Computed values

CsCeScS5 (#63) / HSE06 / theoretical band gap: 1.70 eV
Cs3La2NpSe6 (C2/m) / r2SCAN+rVV10 / net magnetic moment: 0.00 μB per atom
Sr2CoReO6 (#14) / r2SCAN+U / hole mass (along b): 1.1 m_e / hole mass (at 17° from a): 1.7 m_e / hole mass (at 17° from the normal to the ab plane): 4.3 m_e
La2Pt3AuSi4 (#115) / r2SCAN / interband ε2 (0.5 eV): 50 / interband ε2 (0.75 eV): 27 / interband ε2 (1 eV): 24 / interband ε2 (1.25 eV): 20 / interband ε2 (1.5 eV): 15 / interband ε2 (2 eV): 13
Hf4O (#64) / r2SCAN / electrons per atom (filled shells, Hf 5d): 2.9 / band centre from the Fermi level (filled shells, Hf 5d): -1.82 eV / electrons per atom (filled shells, O 2p): 4.8 / band centre from the Fermi level (filled shells, O 2p): -7.58 eV
PtGaF6 (#2) / r2SCAN / electrons per atom (filled shells, Pt 5d): 7.8 / band centre from the valence band top (filled shells, Pt 5d): -2.58 eV / electrons per atom (filled shells, Ga 4s): 0.4 / band centre from the valence band top (filled shells, Ga 4s): -7.75 eV / electrons per atom (filled shells, Ga 4p): 0.5 / band centre from the valence band top (filled shells, Ga 4p): -5.74 eV
Zr2Mo4Zn3C3 (#15) / r2SCAN / volume: 13.9 Å³ per atom
MoNiPt (#44) / r2SCAN / mean Bader charge (Mo): 0.90 e / mean Bader charge (Ni): -0.08 e / mean Bader charge (Pt): -0.82 e
SrZn2InAl (#107) / r2SCAN / wavelength (dip in reflectance): 720 nm / reflectance (dip in reflectance): 50 %
ScHfCoRh (F-43m) / r2SCAN / states at the Fermi level: 0.35 per eV per atom
WPd7Pt4 (#2) / r2SCAN / resistivity times mean free path along worst axis: 16.7 ×10⁻¹⁶ Ω m²
Pt2FeGa (P4/mmm) / r2SCAN / unscreened plasma energy of free electrons: 4.62 eV / least unscreened plasma energy over polarisations: 3.70 eV / lowest plasmon: 18.24 eV / sunlight absorbed by an opaque piece: 41 % / daylight through a 10 nm film: 18 % / width of hyperbolic range: 0.00 eV
Y8ZnTe4Se3 (#166) / r2SCAN+rVV10 / states at Fermi level with spin-orbit coupling: 0.48 per eV per atom
Fe2IrPt8 (#12) / r2SCAN / mean Bader charge (Fe): 0.98 e / mean Bader charge (Ir): 0.12 e / mean Bader charge (Pt): -0.26 e
defect stannite ZnGa2Se4 (#121) / r2SCAN / bulk over shear modulus: 1.67 / longitudinal sound speed: 4.02 km/s / transverse sound speed: 2.32 km/s / mean sound speed: 2.57 km/s / Debye temperature: 266 K / minimum lattice thermal conductivity: 0.58 W/(m K)
FeNbO4 (Pnc2) / HSE06 / theoretical least direct gap: 3.67 eV [experiment: FeNbO4 (alloy, Pbcn): band gap 2.08 eV (photoelectrochemical spectral response)]
AgNpSbS4 (#74) / HSE06 / theoretical band gap: 1.24 eV
C10H14Cl2N10O (#13) / r2SCAN+rVV10 / mean Bader charge (C): 1.00 e / mean Bader charge (H): 0.43 e / mean Bader charge (O): -1.24 e / mean Bader charge (N): -1.32 e / mean Bader charge (Cl): -0.77 e
Ti5WAl2 (#139) / r2SCAN / field gradient Vzz (W): 15.1 ×10²¹ V/m² / field gradient's asymmetry (W): 0.01 / field gradient Vzz (Al): -1.54 ×10²¹ V/m² / field gradient's asymmetry (Al): 0.04 / quadrupole coupling size (Al): 5.46 MHz / highest NQR line (Al): 1.64 MHz
Na2SrV3O9 (#14) / r2SCAN+U / mean electron effective mass: 11.00 electron masses
Rb2N2Cl (#12) / r2SCAN+rVV10 shifted to the HSE06 gap / refractive index at 589 nm (at 39° from a): 0.59 / refractive index at 589 nm (perpendicular to the ab plane): 1.59 / refractive index at 589 nm (at 39° from b): 4.71
CsMgMn2Cl8 (#147) / HSE06 / theoretical band gap: 0.00 eV
Li4CrW2SbO12 (#1) / r2SCAN+U / formation energy: -2.21 eV per atom
Tl2Sc2UTe6 (#12) / HSE06 / theoretical band gap: 1.22 eV